Computed values

1. monoclinic Sr₅Nb₂O₁₀ (space group P2₁, no. 4): hybrid DFT (HSE06) calculated lowest direct bandgap 4.39 eV
2. tetragonal AgBe₂InTe₄ (space group I4̄2m, no. 121): HSE06+D3 calculated lowest direct bandgap 2.24 eV, density ρ 5.92 g/cm3
3. cubic Lu₂Si₂O₇ (space group Fd3̄m, no. 227): hybrid DFT (HSE06) calculated lowest direct bandgap 7.17 eV; vs observed: Lu2Si2O7 (C2/m): optical gap 7.15 eV (10 K, exciton peak in synchrotron VUV luminescence excitation)
4. monoclinic Na(NH₃)I (space group P2₁/m, no. 11): hybrid DFT (HSE06) calculated lowest direct bandgap 4.61 eV
5. tetragonal Mg₄VS₅ (space group I4/m, no. 87): hybrid DFT (HSE06) calculated lowest direct bandgap 3.10 eV
6. LiNbO3-type ZnSnO₃ (space group R3c, no. 161): r2SCANh calculated lowest direct bandgap 3.00 eV, calculated band gap with SOC 2.99 eV, density ρ 6.93 g/cm3, energy above the convex hull of competing phases 32 meV/atom; vs observed: band gap 3.4 eV
7. rhombohedral KNbO3 (space group R3m): hybrid DFT (HSE06) calculated lowest direct bandgap 4.62 eV
8. hexagonal Ca₃TeSeS (space group P6₃mc, no. 186): hybrid DFT (HSE06) calculated lowest direct bandgap 3.05 eV, calculated band gap with SOC 1.87 eV
9. orthorhombic CdTeO₄ (space group Pbcn, no. 60): hybrid DFT (HSE06) calculated lowest direct bandgap 2.91 eV, calculated band gap with SOC 2.75 eV
10. MgO: hybrid DFT (HSE06) calculated lowest direct bandgap 6.68 eV; vs observed: band gap 7.8 eV (magnesia)
11. zinc-blende GaN: r2SCANh calculated lowest direct bandgap 2.93 eV, calculated band gap with SOC 2.93 eV, density ρ 6.16 g/cm3, energy above the convex hull of competing phases 8 meV/atom; vs observed: band gap 3.3 eV (cubic), band gap 3.27 eV (sphalerite), density 6.095 g/cm³ (zincblende)
12. monoclinic Zn₉O₈(OH)F (space group P2₁, no. 4): HSE06+D3 calculated lowest direct bandgap 2.62 eV, density ρ 5.50 g/cm3, energy above the convex hull of competing phases 33 meV/atom